formula	symmetry	case	measured	method	remark	result
BaLaPt$_{4}$	F$\bar{4}$3m	-	-	r²SCAN	-	energy above competing phases 49 meV/atom; states at Fermi level 0.74 per eV per atom
Rb$_{2}$MgZn$_{2}$Si$_{2}$H$_{10}$	C2/m	-	-	DD-RSH-CAM with spin-orbit coupling	-	calculated band gap 4.04 eV
K$_{24}$AgBi$_{7}$Cl$_{48}$	P$\bar{1}$	-	-	HSEsol	-	volume 31.1 Å³ per atom
ZrCu4Cd	F-43m	-	-	r²SCAN	-	shear modulus 69 GPa; Young's modulus 177 GPa
La7Cu16InO32	P2	-	-	HSE	-	magnetic moment 0.00 μB per atom
NaPt$_{3}$AgB(20$\bar{2}$1) slab	P6/mmm	-	-	r²SCAN	-	surface energy 1.38 J/m²
Li$_{8}$Al	I4/mmm	-	-	r²SCAN	-	calculated band gap 0.00 eV
Ag$_{2}$ScAlSi$_{4}$O$_{12}$	C2	-	-	HSE	-	formation energy -2.60 eV per atom
LaAgTe$_{2}$	R$\bar{3}$m	-	-	HSE	-	calculated least direct gap 2.31 eV; calculated band gap with spin-orbit coupling 1.58 eV
Ni$_{2}$MnO$_{3}$	Fm$\bar{3}$m	-	-	HSE	-	calculated least direct gap 2.39 eV; density 6.29 g/cm³; energy above competing phases 34 meV/atom
TaVCo	Amm2	-	-	r²SCAN	-	density 11.68 g/cm³; energy above competing phases 29 meV/atom; cohesive energy 5.95 eV/atom; states at Fermi level 0.87 per eV per atom
SmTiO$_{2}$N	Pmn2$_{1}$	-	-	r²SCAN	4f levels left out	calculated band gap 1.84 eV
Ti2Ir2PtZn	C2/m	(001) surface	-	GGA-PBEsol	-	work function 4.78 eV
Ba$_{2}$GaTaO$_{6}$	P$\bar{3}$m1	-	-	r²SCAN	-	magnetic moment 0.00 μB per atom
gurimite (barium orthovanadate)	-	-	optical gap = 4.0 eV (rhombohedral, fundamental absorption boundary, optical absorption)	G0W0 from r2SCAN	-	calculated band gap by G0W0 6.15 eV
Ru$_{2}$GaP(102) slab	P2$_{1}$	-	-	r2SCAN+rVV10	-	work function 4.76 eV
Sr3Fe2O6	R-3c	-	-	r2SCAN+U	-	largest atomic moment 3.98 μB; magnetisation 0.00 T; lead of parallel spins over the best other order -1 meV per magnetic atom
Ba4Ce3O9(O2)	P-1	-	-	HSE	-	calculated band gap 3.71 eV
Ir$_{4}$Si$_{3}$As$_{2}$Te$_{3}$(010) slab	P1	-	-	r2SCAN+rVV10	-	surface energy 1.35 J/m²
HfZr$_{2}$S$_{6}$	P$\bar{3}$1m	-	-	r2SCAN+rVV10	-	magnetic moment 0.00 μB per atom
K2Pd3Ge3	P4/nmm	-	-	r2SCAN+rVV10	-	bulk modulus 42 GPa
HfGe7Si4Se24	P1	(110) surface	-	r2SCAN+rVV10	-	surface energy 0.58 J/m²
orthorhombic Ga1 K2 O5 Rb1	Cmc21	-	-	r²SCAN	-	formation energy -1.36 eV per atom
Bi$_{2}$Cr$_{5}$O$_{18}$	P1	-	-	r2SCAN+rVV10	-	calculated band gap 1.93 eV
MgCuP	P$\bar{6}$2m	-	-	GGA-PBEsol	-	bulk modulus 104 GPa
La2Ni2Ir	Cmce	-	-	r²SCAN	-	bulk modulus 101 GPa
GdAuO$_{3}$	Pbcm	-	-	r²SCAN	-	density 9.70 g/cm³; energy above competing phases -40 meV/atom; cohesive energy 5.23 eV/atom
cuprous bromide	Pnma	-	CuBr (F-43m): volume = 23.09 Å³/atom (diffraction)	HSE06+D3	-	volume 21.1 Å³ per atom
HfMo2O8	P-31c	(0001) surface	-	r²SCAN	-	ionization energy 9.10 eV
Mg2Be6Te3Se5	P1	-	-	HSE06 with spin-orbit coupling where it matters, averaged at 300 K, over all directions	-	mean hole mass in HSE06 0.63 mₑ
Ti$_{5}$Pt$_{2}$B$_{8}$	P$\bar{3}$m1	-	-	r²SCAN	-	formation energy -1.01 eV per atom
NaBe$_{4}$NbO$_{7}$	P6$_{3}$mc	-	-	G0W0 with spin-orbit coupling	-	calculated band gap 5.72 eV